Computed values

L10 AgPd [P4/mmm]; DFT (LDA); longitudinal sound velocity vl (polycrystalline) 4.565 km s⁻¹; transverse wave speed cT in a polycrystalline solid 2.094 km s⁻¹; Debye temperature ΘD from the average sound velocity 284.5 K
ordered Hf0.5Zr0.5SiO4 [Cm, No. 8], vanadium substituting for Si (site 2 of 2), dopant: V, 25%; DFT-r2SCAN; lattice parameter a 12.27 Å; lattice parameter b 3.769 Å; c-axis lattice parameter 6.498 Å; doped-site bond distance d_avg, averaged over the 6 nearest neighbours 1.946 Å; ΔV/V (per-atom volumes) 2.881 %
epsilon-indium(II) selenide [P-6m2, No. 187], nanosheet, layer count 3; HSE06@PBE; E_vac − E_CBM 4.49 eV; vs measured: InSe (layered, R3m): electron affinity = 4.45 eV (few layers)
Sc2In2AlGaN6 [Pmm2, No. 25], Cd substituting for In (site 2 of 2), on 1 of 4 sublattice sites; AM05 (remark: doubtful); computed largest spacing between adjacent energy levels near the Fermi level 1.212 eV
NiCuO4 [Imma, No. 74], (1 1 0) surface plane, 4.0-Å-thick slab; DFT-PBEsol; specific surface energy 0.82 J m⁻²
Al2InGa3Sb6 [Cm, No. 8], (0 1 0) surface plane, 19.7-Å-thick slab; DFT (LDA); ionization potential 4.77 eV
Ge4H, nanosheet, H → F in the outermost H layer; DFT-HSE06; computed Eg^dir 0.705 eV
AgBiMo2O8 [I-4, No. 82]; rVV10+U; computed energy band gap 2.16 eV
SnO [Pbcm], sheet, 1 layer; rev-vdW-DF2; E_vac − E_CBM 3.00 eV; vs measured: SnO (P4/nmm): electron affinity = 3.8 eV (printed film about 4 nm thick, UPS)
In2AlAs2Sb [P3m1, No. 156], Sn substituting for Sb, -1.6% biaxial strain in the (0001) plane (indexed on the ordered cell), 1 in 4; DFT (LDA) (remark: doubtful); cell spin magnetic moment 0.002 Bohr magnetons; largest atomic spin magnetic moment 0.001 Bohr magnetons
Co2NiCu [C2/m]; DFT (LDA); net spin moment 0.90 μB/atom
SnBiSbTe4 [R3m], sheet, 1 layer; HSE03; computed energy band gap 0.83 eV
SnC [Pnnm], (001) surface, 3.5 Å film; PW91 (remark: doubtful: it includes the strain energy of another functional's geometry); specific surface energy 0.30 J m⁻²
Nb2O5 (diniobium pentoxide) [Pmmn, No. 59], (0 1 0) surface plane, 19.3-Å-thick slab; DFT-PBEsol; ionization potential 5.82 eV; vs measured: Nb2O5 (phase not stated): ionisation energy = 7.79 eV
PrZn3Si2 [P6/mmm, No. 191]; DFT-PBEsol; mean density of states in a window of roughly ±0.4 eV centred on EF 1.329 states/eV per atom; spin polarisation near the Fermi level 63.24 %; largest atomic spin magnetic moment 2.034 Bohr magnetons
ordered AlAs0.25Sb0.5P0.25 [Pm, No. 6], neutral P-site vacancy, 32-atom cell, chemical potentials of the pure elements; vdW-DF (remark: doubtful: it includes the strain energy of another functional's geometry); defect formation enthalpy ΔHf 3.46 eV